When Sc11Te16 (No. 12) is calculated with r2SCAN+rVV10, the bulk modulus is 39 GPa.
When Bi(TeO3)I (Pnma) is calculated with r2SCAN+D4, the volume is 21.3 Å³ per atom. In experiments on Bi(TeO3)I (P4/nmm), the volume is 19.68 Å³/atom (293 K, diffraction).
When Al2ZnRh2Li2Si (No. 115) is calculated with r²SCAN, the bulk modulus is 135 GPa.
When the (101) surface of TbNiGe (Pnma) is calculated with RPBE, the adsorption energy of C by RPBE is 2.56 eV.
We ran HSE06 on BeB2O4 (No. 7) and found that its calculated least direct gap is 9.94 eV, its density is 3.18 g/cm³ and its energy above competing phases is 19 meV/atom.
We ran r2SCAN+U+rVV10 on TiGeO3 (R-3) and found that its bulk modulus is 49 GPa.
When MnLi31O8Cl16 (No. 99) is calculated with r²SCAN, the volume is 13.6 Å³ per atom.
When NiGa2O4 (nickel gallate) (No. 74) is calculated with r²SCAN, the density is 6.16 g/cm³, the energy above competing phases is -38 meV/atom and the cohesive energy is 4.93 eV/atom.